crystal  space group  case  theory  remark  result  expt.
Na2H16SO12  P-1  +2.25% biaxial strain in the (001) plane, other dimensions held  HSE06+D3  -  mean NN distance 1.146 Å; minimum first-shell distance around Na 2.363 Å; longest Na–neighbour distance in the first coordination sphere 2.665 Å  -
InGaSTe  Ima2  at 3 GPa  DFT-r2SCAN  -  lattice constant a 6.702 Å; unit-cell edge length b 7.616 Å; c-axis length 7.887 Å; mass density 5.678 g cm⁻³; mean NN distance 2.729 Å; minimum first-shell distance around Ga 3.149 Å  -
Y4CSeS  Imma  -  PET-MAD-S 1.6 (machine-learned potential)  -  heat of formation -1.4 eV atom⁻¹  -
Zr4NiGa  P4/mcc  -  DFT (LDA)  -  calculated bandgap energy 0.0 eV  -
Rb3RhH6  Fm-3m  -  DFT-HSE06  -  calculated minimum direct energy gap 4.561 eV  -
Ti3NbCu2  P4/mmm  -  DFT-PBEsol  -  cell volume per atom 15 Å³ per atom  -
InAlNSb  Pmc2_1  -  DFT-PBEsol  doubtful  DOS near EF (about ±0.2 eV) 0.384 states/eV per atom  -
C18Cl12  C2/c  -  PET-MAD-S 1.6+D3(BJ) (machine-learned potential)  -  min. optical phonon freq. at Γ (imag. as negative) 26.29 1/cm  -
SrNbNO2  P4/mmm  -  revPBE0  -  calculated bandgap energy 1.8 eV  SrNbNO2 (alloy, I4/mcm): band gap = 1.9 eV (optical absorption edge)
carbon disulphide  Cmce  (001)-plane biaxial strain: -2.4%  HLE16  -  threshold energy for strong absorption (10 per micrometer) 3.729 eV; R(589 nm) 12.59 %; real part of the complex refractive index at 589 nm 2.100; imaginary part of the refractive index at 589 nm 0.000; real part of the complex refractive index at 193 nm 1.027; imaginary part of the refractive index at 193 nm 0.004  -
BaEuAg2Cu2Ge4  C222  +2% uniaxial strain parallel to [001]  DFT-r2SCAN  -  net spin moment 0.7 μB/atom  -
BaIr  Cmcm  -  BLYP  doubtful: it includes the strain energy of another functional's geometry  heat of formation -0.5 eV atom⁻¹  -
HfFe5  F-43m  +1% biaxial strain in the (001) plane  DFT-PBEsol  -  DOS near EF (about ±0.2 eV) 0.859 states/eV per atom; spin polarization near the Fermi level -21.85 %; maximum local spin moment 2.788 μB; magneto-crystalline anisotropy energy per atom (positive values indicate an easy axis) -0.013 meV per atom; MAE density (easy axis if positive) -0.168 MJ/m³; orbital moment of the most magnetic element 0.052 μB  -
SrPdTl  P-62m  -  DFT-PBEsol  -  heat of formation -0.5 eV atom⁻¹  -
silver(II) hexafluoroantimonate  P-1  (001)-plane biaxial strain: +0.8%  r²SCAN+D3(BJ)  -  strain-induced change in total energy 0.150 meV per atom; half-trace of the in-plane stress tensor (compression negative) 0.278 GPa  -
LaSc3As4  Cmmm  -  PET-OMat-S (machine-learned potential)  without LO-TO splitting  highest phonon wavenumber at q = 0 (without LO–TO splitting) 260 1/cm  -
CsK2MnSe4  I-42m  spin spiral, turn angle 120°  DFT-HSE06  -  maximum local spin moment 2.872 μB  -
MgCoIrSn  F-43m  (110)-plane biaxial strain: +3%  DFT-PBEsol  -  cell volume per atom 15 Å³ per atom  -
C22H18O2  P-1  at 4 GPa  r²SCAN+D3(BJ)  doubtful: the cell isn't fully relaxed  cell volume per atom 8 Å³ per atom  C22H18O2 (P-1) at ambient pressure: volume = 9.35 Å³/atom (100 K, diffraction)
Mn5CoNi  R3m  (0001)-plane biaxial strain: +2%  DFT-HSE06  -  calculated bandgap energy 0.0 eV  -
CoAl3  P6_3/mmc  +1.5% uniaxial strain parallel to [0001]  PBEsol+DMFT  -  largest screened d-shell local moment in the paramagnetic phase 0.057 μB; maximum instantaneous local moment of a d shell 1.313 μB; mass enhancement factor 1.116  -
Cu6Pd2Sn3Sb  Pmm2  -  DFT-HSE06  -  DOS near EF (about ±0.4 eV) 0.325 states/eV per atom  -
Sr2CaB6O12  R-3  -  DFT-HSE06  -  calculated bandgap energy 6.8 eV  -
HgRhSi2  P4/nmm  -  DFT-PBEsol  -  heat of formation -0.2 eV atom⁻¹  -
BeAg2PbTe4  Ama2  -  TASK  -  DOS near EF (about ±0.4 eV) 0.397 states/eV per atom  -
Ni3Sb2  Ibam  (001)-plane biaxial strain: +1%  SevenNet-0 (machine-learned potential)  -  strain-induced change in total energy 1.335 meV per atom; half-trace of the in-plane stress tensor (compression negative) 1.279 GPa  -
CoNi5  Cmmm  -  TM  -  net spin moment 0.8 μB/atom  -
LiMnBi  P4/nmm  -  DFT (LDA)  -  maximum local spin moment 3.634 μB  -
Cd2Hg2ZnTe5  I-4m2  -  MACE-MPA-0 (machine-learned potential)  -  Voigt–Reuss–Hill shear modulus 14.08 GPa; E_VRH 37.46 GPa; C11 59.74 GPa; C12 17.91 GPa; C13 31.51 GPa; C33 49.45 GPa  -
Pb2RuBiO6  Fm-3m  -  DFT-HSE06  -  cell volume per atom 15 Å³ per atom  -
GeSi5C6  P-4m2  -  DFT-r2SCAN  -  heat of formation -0.2 eV atom⁻¹  -
VCoSi  R-3m  -  DFT-r2SCAN  -  cell volume per atom 13 Å³ per atom  VCoSi (Pnma): volume = 12.23 Å³/atom (293 K, diffraction)